CuAlCl4 (P-42c) / r²SCAN / B_0 15 GPa
D019 InSc3 / r²SCAN / mean atomic volume 23.1 Å3/atom [experiment: volume = 23.13 Å³/atom (diffraction)]
Ti4SiN2 (Cmcm) / r²SCAN / shear elastic modulus 118 GPa / Young's modulus 297 GPa
BaVO3 (Pm-3m) / r²SCAN / B_0 187 GPa